At the RPBE level, ferruccite (NaBF4) (space group Cmcm) (remark: doubtful: it includes the strain energy of another functional's geometry) shows an energy of formation of -2.87 eV per atom. Measurements on NaBF4 (Cmcm) find a formation enthalpy of -3.1865 eV/atom (298 K).

According to SCAN, WTi₂Se₆ (space group C2/m, #12) (remark: doubtful: it includes the strain energy of another functional's geometry) has an energy of formation of -0.89 eV per atom.

According to GGA-PBEsol, BiFeTa₂O₈ (space group Cm, #8) has an energy of formation of -2.22 eV per atom.

At the SevenNet-0 (machine-learned potential) level, Ag₅AuSn₂ (space group Amm2, #38) shows an energy of formation of -0.05 eV per atom.

At the PBE+U level, Gd₁₁Ni₄Ag₉ (space group Cmmm, #65) shows an energy of formation of -0.30 eV per atom.

According to SevenNet-l3i5 (machine-learned potential), CsVBr₃ (space group P6₃/mmc, #194) has an energy of formation of -1.35 eV per atom.

According to GGA-PBEsol, ordered Al₀.₂Sc₀.₈N (space group R3̄m, #166) has an energy of formation of -1.91 eV per atom.

At the DFT-LDA level, B2 ruthenium aluminide (space group Pm3̄m, #221) shows an energy of formation of -0.65 eV per atom. As measured, it has a formation enthalpy of -124.1 kJ/mol (powder, direct synthesis calorimetry).